Calculations on Sn6GeC9 (R3m, no. 160) with RPBE yield an electronic density of states near the Fermi level (within about 0.4 eV) of 0.187 states/eV per atom.

Calculations on InCrO3 (Pna21, no. 33) (+2.4% biaxial strain in the (100) plane) with PW91 yield a magnetic moment of 0.60 μB per atom.

With PBEsol, we obtain for Si5C3Ge2 (R3m, no. 160) (+0.5% biaxial strain in the (0001) plane) an a-axis length of 3.258 Å, a unit-cell parameter c of 44.33 Å, a crystallographic density D_x of 3.933 g/cm^3, a mean NN distance of 1.991 Å, a minimum first-shell distance around Ge of 2.298 Å and a maximum first-shell bond length around germanium of 2.400 Å.

With LDA, we obtain for gamma-copper monoiodide (F-43m, no. 216) a relative total energy (P-3m1 phase taken as zero) of 43.11 meV/atom.

With PBE+D3(BJ), we obtain for SnGeSiN4 (Pm, no. 6) a calculated energy gap of 1.46 eV.

With PBEsol, we obtain for CaMnAsBr (Pmm2, no. 25) (remark: not the ground state) a crystallographic density D_x of 4.415 g/cm^3, a mean NN distance of 2.680 Å, an a-axis length of 4.185 Å, a b-axis length of 5.349 Å, a unit-cell parameter c of 4.198 Å and a mean bond length between the Mn site and its 6 nearest neighbours of 2.870 Å.

Calculations on silver copper selenide (Cmcm, no. 63) (+3.6% shear strain between [001] and [100]) with r2SCAN (remark: without LO-TO splitting) yield a highest optical phonon frequency at Γ of 219 cm-1.

With PBEsol, we obtain for Ga2Al2N3Sb (P3m1, no. 156) an electronic density of states near the Fermi level (within about 0.2 eV) of 0.151 states/eV per atom.

Calculations on K3InCl6 (Fm-3m, no. 225) (at 4.5 GPa) with r2SCAN yield a calculated energy gap of 5.04 eV.

With rev-vdW-DF2, we obtain for Al2NP (P-6m2, no. 187) an a-axis length of 3.659 Å, a unit-cell parameter c of 5.732 Å, a crystallographic density D_x of 2.472 g/cm^3 and a mean NN distance of 2.113 Å.

With PBE, we obtain for Ru (Im-3m) a V/N of 14.2 A^3/atom. Measurements on Ru (P63/mmc) find a volume of 13.57 Å³/atom (diffraction).

Calculations on Ru2CoNi (P2/m) with PBEsol (remark: doubtful) yield a magnetic moment of 0.57 μB per atom.

With PBEsol, we obtain for ordered VTa0.5Nb0.5C2 (C2/m, no. 12) an electronic density of states near the Fermi level (within about 0.2 eV) of 0.423 states/eV per atom.

Calculations on ordered Ga0.75Al0.25As (I-42m, no. 121) (+1% uniaxial strain along [100]) with PBEsol yield a m_h* (harmonic average over directions) of 0.107 m₀, an E_strain of 0.512 meV/atom and a uniaxial stress (tension positive) of 0.767 GPa.

With PET-OMat-S (machine-learned potential), we obtain for CuRh2O4 (Fd-3m, no. 227) (-1.5% uniaxial strain along [110]) a V/N of 11.2 A^3/atom. When unstrained CuRh2O4 (I41/amd) is measured, the volume is 10.76 Å³/atom (295 K, diffraction).

Calculations on ordered Mg0.2Zn0.8O (P63mc, no. 186) with PBEsol yield an a-axis length of 3.248 Å, a unit-cell parameter c of 25.96 Å, a crystallographic density D_x of 5.122 g/cm^3 and a mean NN distance of 1.973 Å.

With PBEsol, we obtain for a freestanding sheet of yttrium oxide chloride an ionization potential of 7.26 eV.

With rigid-ion Morse (force field), we obtain for Mg3Zn4O7 (R3m, no. 160) (R3m order with 43% unlike pairs) a V/N of 11.8 A^3/atom.

With PBEsol, we obtain for Si3P4 (I-43d, no. 220) a crystallographic density D_x of 2.748 g/cm^3, a mean NN distance of 2.265 Å, an a-axis length of 7.954 Å and a mean bond length between the P site and its 3 nearest neighbours of 2.265 Å.

Calculations on Ta2NbRu3 (P4/mmm, no. 123) (+1.5% shear strain between [100] and [001]) with revPBE yield an electronic density of states near the Fermi level (within about 0.2 eV) of 0.742 states/eV per atom.

With r2SCAN, we obtain for Li6HgCl8 (Fm-3m, no. 225) a calculated energy gap of 2.80 eV.

With PBEsol, we obtain for InCu3O2 (R-3m) (+1.2% biaxial strain in the (0001) plane) an electronic density of states near the Fermi level (within about 0.2 eV) of 0.068 states/eV per atom, an E_strain of 0.714 meV/atom and a half-trace of the in-plane stress tensor (compression negative) of 0.595 GPa.

With PET-OMat-S (machine-learned potential), we obtain for TiCoAl2 (Fm-3m) a lowest zone-centre optic mode frequency (negative when imaginary) of 116.8 cm-1.

Calculations on a freestanding sheet of HfSTe (+0.5% biaxial strain in its plane) with PBE yield a mean NN distance of 2.669 Å, a geometric thickness (center to center of the outermost atoms) of 3.178 Å, a minimum first-shell distance around Hf of 2.550 Å and a maximum first-shell bond length around hafnium of 2.550 Å.

Calculations on AuAg (R-3m, no. 166) with WC yield an electronic density of states near the Fermi level (within about 0.2 eV) of 0.293 states/eV per atom and a mean carrier speed at the Fermi energy of 13.04 10⁵ m/s.

With PBE+D3(BJ), we obtain for As4S3Te3 (C2/m) an E_form of -0.05 eV atom⁻¹.

Calculations on YScGa2O6 (P-3m1, no. 164) (+1.5% biaxial strain in the (10-10) plane) with revTPSS yield a calculated smallest valence-to-conduction band gap at the same k-point of 2.912 eV.

Calculations on CdSiN2 (P-6m2, no. 187) (on the lattice of ZnSiN2) with PBE+D3(BJ) yield an electronic density of states near the Fermi level (within about 0.2 eV) of 0.341 states/eV per atom and a mean carrier speed at the Fermi energy of 5.627 10⁵ m/s.

Calculations on Mg4GeSiO8 (P3m1) with SevenNet-l3i5 (machine-learned potential) (remark: without LO-TO splitting) yield a highest optical phonon frequency at Γ of 911 cm-1.

With r2SCAN, we obtain for Ru4Co3 (R-3m, no. 166) a magnetic moment of 1.01 μB per atom.

With MACE-MPA-0 (machine-learned potential), we obtain for YScIn2O6 (P-3m1) a V/N of 14.0 A^3/atom.

With SCAN, we obtain for ScGa2Al2N5 (R3m) (at 10 GPa) a m_h* (harmonic average over directions) of 0.648 m₀.